[DFT-PBE] tetragonal ordered Ga₀.₇₅Al₀.₂₅ in P4/mmm: V/N = 18.2 Å³ per atom
[PET-OMAD-S (machine-learned potential)] tetragonal Ba1 In1 Na1 P2 in P4̄m2: V/N = 34.1 Å³ per atom
[DFT-PBE] tetragonal Sb1 Se5 Ta1 in I4mm: V/N = 47.0 Å³ per atom
[DFT (LDA)] FeRu in Pm-3m (remark: not the ground state): V/N = 12.0 Å³ per atom
[PET-OMAD-S (machine-learned potential)] IrPtSi4 in R-3m, at 2 GPa: V/N = 15.3 Å³ per atom
[DFT-PBEsol] rhombohedral MnO (manganese(II) oxide) in R3̄m: V/N = 10.4 Å³ per atom [measured: MnO (Fm-3m): volume = 11.02 Å³/atom (diffraction)]
[PET-OMat-S (machine-learned potential)] BaS in P63/mmc, +2.4% uniaxial strain along [1-100]: V/N = 34.2 Å³ per atom [measured: unstrained BaS (Fm-3m): volume = 32.58 Å³/atom (diffraction)]
[PET-MAD-S 1.6 (machine-learned potential)] CdZnW2O8 in P2, +2.4% uniaxial strain along [100]: V/N = 11.8 Å³ per atom
[DFT-PBE] tetragonal Al1 Fe1 La2 O6 in I4/m, -3% biaxial strain parallel to (110) (remark: doubtful: the cells may be in different spin or electronic states, so their differences needn't come from the stated change): V/N = 10.9 Å³ per atom
[DFT-PBEsol] ScAl3O6 in Cm, +1.2% biaxial strain in the (100) plane: V/N = 10.5 Å³ per atom
[DFT-PBE] tetragonal Al2 Ga1 Ni1 in P4₂/mnm: V/N = 15.8 Å³ per atom
[MACE-MPA-0+D3(BJ) (machine-learned potential)] AuCl in P42/ncm: V/N = 25.5 Å³ per atom